Simulation summary

* monoclinic Ge₂Si (#6): r2SCAN meta-GGA a 5.575 Å, lattice constant b 3.955 Å, unit cell dimension c 11.86 Å, ρ 4.404 g/cc, avg. NN distance r_NN 2.400 Å, β (conventional cell) 90.01 deg
* rhombohedral bismuth ferrite (#161): DFT (PBE) a 5.629 Å, unit cell dimension c 14.03 Å, ρ 8.096 g/cc, avg. NN distance r_NN 2.033 Å, minimum first-shell coordination distance d_min of O 1.967 Å, distance from O to its farthest first-shell neighbor 2.496 Å; vs measured: a = 5.572, c = 13.853 Å (295 K, X-ray powder diffraction), density = 8.31 g/cm³ (polycrystal, pycnometer)
* tetragonal Ba₂ZrPbO₆ (#123), -1.5% biaxial strain in the (001) plane: DFT (PBE) a 4.230 Å, unit cell dimension c 8.627 Å, ρ 7.198 g/cc, avg. NN distance r_NN 2.285 Å, minimum first-shell coordination distance d_min of Zr 2.099 Å, distance from Zr to its farthest first-shell neighbor 2.115 Å
* orthorhombic CrNbS₄ (#65), +1% uniaxial strain along [001]: DFT (PBEsol) a 8.008 Å, lattice constant b 8.132 Å, unit cell dimension c 3.391 Å, ρ 4.108 g/cc, avg. NN distance r_NN 2.332 Å, minimum first-shell coordination distance d_min of Cr 2.293 Å
* marcasite-type osmium diphosphide (#58), -2% uniaxial strain along [100]: DFT (PBEsol) a 4.992 Å, lattice constant b 5.916 Å, unit cell dimension c 2.933 Å, ρ 9.669 g/cc, avg. NN distance r_NN 2.260 Å, minimum first-shell coordination distance d_min of Os 2.336 Å; vs measured: OsP2 (Pnnm): a = 5.101, b = 5.902, c = 2.918 Å (diffraction, on the paper's own axes); unstrained OsP2 (Pnnm): density = 9.531 g/cm³ (300 K)
* YIn2AlO6 (R3), -0.8% uniaxial strain along [0001]: r2SCAN meta-GGA a 5.398 Å, unit cell dimension c 14.27 Å, ρ 6.110 g/cc, avg. NN distance r_NN 2.006 Å, minimum first-shell coordination distance d_min of In 2.107 Å, distance from In to its farthest first-shell neighbor 2.292 Å
* rhombohedral barium titanate, +1.5% uniaxial strain along [0001]: DFT (PBEsol) a 5.640 Å, unit cell dimension c 7.045 Å, ρ 5.985 g/cc, avg. NN distance r_NN 2.062 Å, minimum first-shell coordination distance d_min of Ba 2.781 Å, distance from Ba to its farthest first-shell neighbor 2.936 Å; vs measured: unstrained BaTiO3 (R3m): a = 5.655, c = 6.953 Å (diffraction); unstrained BaTiO3 (phase not stated): density = 6.02 g/cm³ (with 0.45 wt% Fe2O3)
* rhombohedral CdCuO₂ (#160), -0.5% uniaxial strain along [0001]: DFT (PBE) a 3.408 Å, unit cell dimension c 16.89 Å, ρ 6.098 g/cc, avg. NN distance r_NN 2.036 Å, distance from Cu to its farthest first-shell neighbor 2.027 Å
* tetragonal Nb₂CN (#129), -1.6% uniaxial strain along [001]: r2SCAN meta-GGA a 3.147 Å, unit cell dimension c 8.792 Å, ρ 8.081 g/cc, avg. NN distance r_NN 2.184 Å, minimum first-shell coordination distance d_min of N 2.217 Å, distance from N to its farthest first-shell neighbor 2.225 Å
* hexagonal AuCuGa₂O₄ (#187): DFT (PBEsol) a 2.988 Å, unit cell dimension c 11.86 Å, ρ 8.400 g/cc, avg. NN distance r_NN 1.948 Å, minimum first-shell coordination distance d_min of Ga 1.993 Å, distance from Ga to its farthest first-shell neighbor 1.999 Å
* tetragonal Sr₂CdFeO₄ (#139): DFT (PBEsol) a 5.807 Å, unit cell dimension c 6.698 Å, ρ 5.991 g/cc, avg. NN distance r_NN 2.114 Å, minimum first-shell coordination distance d_min of Cd 2.233 Å, distance from Cd to its farthest first-shell neighbor 2.233 Å
* tetragonal Pb₂ZrTiO₆ (PZT 50/50) (#123): DFT (PBEsol) a 4.055 Å, unit cell dimension c 8.024 Å, ρ 8.176 g/cc, avg. NN distance r_NN 2.140 Å
* GaN (gallium nitride), +1% uniaxial strain along [0001]: DFT (PBEsol) a 3.176 Å, unit cell dimension c 5.235 Å, ρ 6.082 g/cc, avg. NN distance r_NN 1.947 Å, minimum first-shell coordination distance d_min of Ga 1.947 Å, distance from Ga to its farthest first-shell neighbor 1.962 Å; vs measured: unstrained GaN (wurtzite, P63mc): a = 3.189, c = 5.186 Å (quoted experimental value), density = 6.15 g/cm³
* hexagonal WHfTe₄ (#187), at 4 GPa: rev-vdW-DF2 a 3.601 Å, unit cell dimension c 13.47 Å, ρ 9.575 g/cc, avg. NN distance r_NN 2.787 Å, mean bond length between the Hf site and its 6 nearest neighbours 2.836 Å
* orthorhombic dimolybdenum carbide, -1.5% uniaxial strain along [100]: DFT (PBE) a 4.676 Å, lattice constant b 6.082 Å, unit cell dimension c 5.241 Å, ρ 9.085 g/cc, avg. NN distance r_NN 2.097 Å, minimum first-shell coordination distance d_min of Mo 2.097 Å; vs measured: Mo2C (Pbcn): a = 4.737, b = 6.032, c = 5.202 Å (powder XRD, on the paper's own axes); unstrained Mo2C (orthorhombic, Pbcn): density = 9.18 g/cm³ (298 K)
* hcp Cu (P63/mmc), +1% biaxial strain in the (0001) plane: DFT (PBEsol) a 2.539 Å, unit cell dimension c 4.121 Å, ρ 9.173 g/cc, avg. NN distance r_NN 2.529 Å, minimum first-shell coordination distance d_min of Cu 2.529 Å, distance from Cu to its farthest first-shell neighbor 2.539 Å; vs measured: unstrained Cu (Fm-3m): density = 8900 kg/m³ (300 K)
* hexagonal Mo₃ReS₄Se₄ (#187), +1% biaxial strain in the (0001) plane: PBE+D3(BJ) a 3.261 Å, unit cell dimension c 24.45 Å, ρ 6.773 g/cc, avg. NN distance r_NN 2.456 Å, minimum first-shell coordination distance d_min of S 2.390 Å, distance from S to its farthest first-shell neighbor 2.417 Å
* tetragonal Hg₂STe (#115): DFT (PBEsol) a 4.395 Å, unit cell dimension c 6.184 Å, ρ 7.797 g/cc, avg. NN distance r_NN 2.643 Å, minimum first-shell coordination distance d_min of Hg 2.595 Å, distance from Hg to its farthest first-shell neighbor 2.785 Å
* orthorhombic Pb₃GeSn₂ (#44), +3% biaxial strain in the (010) plane: r2SCAN meta-GGA a 4.827 Å, lattice constant b 13.76 Å, unit cell dimension c 6.834 Å, ρ 6.818 g/cc, avg. NN distance r_NN 2.844 Å, minimum first-shell coordination distance d_min of Sn 2.951 Å
* tetragonal DyMn₄Si₂ (#136): DFT (PBE) a 6.971 Å, unit cell dimension c 3.894 Å
* Hf3TiCN3 (P4mm): r2SCAN meta-GGA a 3.179 Å, unit cell dimension c 8.966 Å, ρ 11.68 g/cc, avg. NN distance r_NN 2.181 Å, minimum first-shell coordination distance d_min of C 2.152 Å, distance from C to its farthest first-shell neighbor 2.249 Å
* Mo2Re2S7Se (P3m1), +3% biaxial strain in the (0001) plane: PBE+D3(BJ) a 3.240 Å, unit cell dimension c 23.78 Å, ρ 6.666 g/cc, avg. NN distance r_NN 2.416 Å, minimum first-shell coordination distance d_min of Se 2.566 Å, distance from Se to its farthest first-shell neighbor 2.566 Å
* trigonal Rb₂SnF₆ (rubidium hexafluorostannate) (#147): DFT (PBE) a 6.186 Å, unit cell dimension c 4.952 Å, ρ 4.085 g/cc, avg. NN distance r_NN 2.232 Å, minimum first-shell coordination distance d_min of Rb 3.011 Å, distance from Rb to its farthest first-shell neighbor 3.225 Å
* PdSe (P63/mmc), +1% uniaxial strain along [0001]: r2SCAN meta-GGA a 3.818 Å, unit cell dimension c 5.849 Å, ρ 8.336 g/cc, avg. NN distance r_NN 2.645 Å, minimum first-shell coordination distance d_min of Pd 2.645 Å, distance from Pd to its farthest first-shell neighbor 2.925 Å; vs measured: unstrained PdSe (P42/m): density = 7.8 g/cm³
* C14 ZrMn₂: DFT (PBEsol) a 4.857 Å, unit cell dimension c 8.095 Å, ρ 8.075 g/cc, avg. NN distance r_NN 2.555 Å, minimum first-shell coordination distance d_min of Mn 2.385 Å, distance from Mn to its farthest first-shell neighbor 2.477 Å; vs measured: a = 5.016 Å (C14, X-ray diffraction)
* tetragonal InHF₂ (#123), -2.4% biaxial strain in the (001) plane: DFT (PBEsol) a 4.101 Å, unit cell dimension c 3.699 Å, ρ 4.106 g/cc, avg. NN distance r_NN 1.950 Å, minimum first-shell coordination distance d_min of F 2.050 Å, distance from F to its farthest first-shell neighbor 2.050 Å
* orthorhombic Pb₃C₂Ge (#36): DFT (PBEsol) a 3.647 Å, lattice constant b 23.99 Å, unit cell dimension c 5.979 Å, ρ 9.122 g/cc, avg. NN distance r_NN 2.366 Å, minimum first-shell coordination distance d_min of C 2.259 Å
* orthorhombic Ga₂HfZrP₄F₂ (#44), at 2 GPa: DFT (PBEsol) a 3.776 Å, lattice constant b 14.85 Å, unit cell dimension c 6.550 Å, ρ 5.163 g/cc, avg. NN distance r_NN 2.311 Å, minimum first-shell coordination distance d_min of F 2.180 Å
* tetragonal BaSrHf₂O₆ (#123), +1.5% biaxial strain in the (001) plane: r2SCAN meta-GGA a 4.196 Å, unit cell dimension c 8.212 Å, ρ 7.784 g/cc, avg. NN distance r_NN 2.242 Å, minimum first-shell coordination distance d_min of O 2.027 Å, distance from O to its farthest first-shell neighbor 2.098 Å
* rhombohedral Fe₄SnSi₃ (#146), -0.5% uniaxial strain along [0001]: DFT (PBE) a 6.489 Å, unit cell dimension c 8.215 Å, ρ 7.090 g/cc, avg. NN distance r_NN 2.344 Å, minimum first-shell coordination distance d_min of Sn 2.512 Å, distance from Sn to its farthest first-shell neighbor 2.901 Å
* WS₂ (tungsten disulfide), freestanding sheet: DFT-LDA a 3.122 Å, avg. NN distance r_NN 2.383 Å, thickness between the outermost atoms 3.118 Å, minimum first-shell coordination distance d_min of W 2.383 Å, distance from W to its farthest first-shell neighbor 2.383 Å
* rhombohedral HfZr₂NbO₈ (#166), at 5 GPa: DFT (PBEsol) a 3.534 Å, unit cell dimension c 34.59 Å, ρ 7.748 g/cc, avg. NN distance r_NN 2.149 Å, minimum first-shell coordination distance d_min of Hf 2.160 Å, distance from Hf to its farthest first-shell neighbor 2.162 Å